Calculated properties

iron nickel antimonide (FeNiSb) [P$\bar{6}$2m] by hybrid DFT (HSE06) (remark: not the ground state; doubtful: it includes the strain energy of another functional's geometry) => ΔE$_f$ -0.02 eV per atom
tellurium dioxide (TeO$_2$) [C2/c], under +3% shear between [100] and [010] by r2SCAN+rVV10 => theoretical E$_g$^dir 3.940 eV [experiment: unstrained TeO2 (alpha-TeO2 (paratellurite), P41212): smallest direct gap = 3.79 eV (powder, diffuse reflectance spectroscopy)]
TeS [P1], pressure: 2 GPa by DFT-PBEsol => theoretical E$_g$^dir 0.442 eV
CsMg$_4$PAs$_2$ [P4/mmm] by DFT (LDA) => ΔE$_f$ -0.69 eV per atom